Compound  Symmetry  System  lab value  Functional  Remark  Result
Ga3 In1 O6  #146  -2.25% uniaxial strain along [0001], other dimensions held  -  DFT-PBEsol  -  mean nearest-neighbour distance 1.945 Å; minimum distance from O to its nearest neighbors 1.919 Å; first-shell O bond distance (max.) 2.259 Å
tantalum arsenide (TaAs)  #109  +3% biaxial strain in the (110) plane, other dimensions held  -  PET-OMat-S (machine-learned potential)  -  lowest zone-center optical phonon frequency (negative if imaginary) 112.2 cm^-1
yttrium chloride (YCl3)  #176  at 2 GPa  -  rSCAN  -  electron band mass 1.07 m_0
boron nitride (BN)  -  freestanding sheet, +0.8% biaxial strain in its plane  -  DFT-PBEsol  -  CBM depth below vacuum 1.3 eV
Ge3 La5  #193  -  -  PBE+D3(BJ)  -  DOS near E_F (about ±0.4 eV) 0.982 states/eV per atom
Hf2TiO6  P-3m1  on the lattice of Hf2ZrO6  -  optB88-vdW  -  hole eff. mass (directional harmonic avg.) 0.724 m_0
V2S2SeTe  P3m1  -  -  DFT-r2SCAN  doubtful: it includes the strain energy of another functional's geometry  formation energy per atom -0.8 eV atom⁻¹
C1 Ge2 Si1  #25  at 2.5 GPa  -  DFT-PBEsol  -  first-shell Si bond distance (max.) 2.326 Å; ΔV/V_0 -2.252 %
C1 Na6 Te1  #47  -  -  PBE+D3  doubtful: it includes the strain energy of another functional's geometry  formation energy per atom 0.2 eV atom⁻¹
Fe1 Ni3  #139  +2.4% biaxial strain in the (001) plane  unstrained Fe1 Ni3 (Pm-3m): volume 11.14 Å³/atom (diffraction)  CHGNet 0.3.0 (machine-learned potential)  -  volume 11 A^3/atom
indium oxychloride (InOCl)  -  freestanding sheet, -1.2% biaxial strain in its plane  -  SevenNet-l3i5 (machine-learned potential)  -  lowest zone-center optical phonon frequency (negative if imaginary) 66.85 cm^-1
tantalum disilicide (TaSi2)  #180  on the lattice of TaGe2  -  RPBE  -  DOS near E_F (about ±0.2 eV) 0.398 states/eV per atom
GaAl2B2As5  Imm2  -1% uniaxial strain along [100]  -  MACE-MPA-0+D3(BJ) (machine-learned potential)  without LO-TO splitting  top zone-centre optical mode 459 cm^-1
carbon (C)  -  freestanding sheet, +1% uniaxial strain in its plane, at right angles to a shortest lattice vector  -  rSCAN  doubtful: the k-mesh, or the interpolation on it, may be too coarse; without LO-TO splitting  top zone-centre optical mode 1612 cm^-1
N3 Ta2 V1  #174  -  -  DFT-PBE  -  volume 11 A^3/atom
Nb1 S3 Se3 W2  -  freestanding sheet  -  rVV10  doubtful: it includes the strain energy of another functional's geometry  formation energy per atom -0.6 eV atom⁻¹
Cr3 Ge1  #221  -  Cr3 Ge1 (cubic, Pm-3n): density 7.68 g/cm³  DFT-PBEsol  -  lattice parameter a 3.616 Å; ρ 8.027 g/cm^3; mean nearest-neighbour distance 2.557 Å; minimum distance from Cr to its nearest neighbors 2.557 Å; first-shell Cr bond distance (max.) 2.557 Å
Ga1 In3 P4  #115  +1.6% biaxial strain in the (001) plane, other dimensions held  -  DFT-PBE  -  lowest zone-center optical phonon frequency (negative if imaginary) 62.36 cm^-1
Se1 Te3 W2  #44  Imm2 order with 29% unlike pairs  -  DFT (LDA)  -  volume 23 A^3/atom
Br2 Cl2 Mg1 Pb1  #8  -  -  PBE+D3(BJ)  -  hole eff. mass (directional harmonic avg.) 1.066 m_0
Al1 N6 Sc5  #123  -  -  PET-OMat-S+D3(BJ) (machine-learned potential)  -  lowest zone-center optical phonon frequency (negative if imaginary) -67.19 cm^-1
AgGaSeTe  Cc  -1.2% biaxial strain in the (001) plane  -  DFT-PBE  -  electron band mass 0.05 m_0
Mo3 Se8 W1  #25  +1.2% shear strain between [100] and [010]  -  PET-MAD-S 1.6+D3(BJ) (machine-learned potential)  -  energy difference ΔE with respect to the unstrained lattice 0.068 meV/atom; shear stress τ 0.124 GPa
sodium ferrite (NaFeO2)  #12  -  NaFeO2 (β, Pna21): ordered moment 4.2 μB (for Fe, 290 K)  vdW-DF2  -  highest spin magnetic moment among all atomic sites 3.789 μB
copper gallium sulfide (CuGaS2)  #166  -  -  SevenNet-l3i5 (machine-learned potential)  -  lowest zone-center optical phonon frequency (negative if imaginary) 38.30 cm^-1
CuAu-ordered GaInSb2  #115  -  -  MACE-MPA-0 (machine-learned potential)  -  volume 33 A^3/atom
cubic gallium phosphide  -  -2% biaxial strain in the (110) plane  unstrained GaP (zincblende, F-43m): hole mass 0.5 m_e (300 K)  GLLB-SC  -  hole eff. mass (directional harmonic avg.) 0.251 m_0
Cd1 Se1 Si1 Te2  #160  -  -  rVV10  -  calculated E_g 0.0 eV
Br2 Cd1 Ge1 O2  #25  -  -  optB88-vdW  doubtful  DOS near E_F (about ±0.2 eV) 0.056 states/eV per atom
Al2 O6 Pb1 Zr1  #123  -  -  DFT-r2SCAN  -  volume 10 A^3/atom
Cr1 O6 Re1  #99  -  -  PET-OMat-S (machine-learned potential)  doubtful: it relaxed to a cell whose proportions differ from the given one's by over 8%  stiffness matrix element C44 11.92 GPa; Poisson's ratio (Voigt–Reuss–Hill average) 0.202
MgNi2AgGe2  Pmn21  -  -  PW91  -  DOS near E_F (about ±0.4 eV) 0.405 states/eV per atom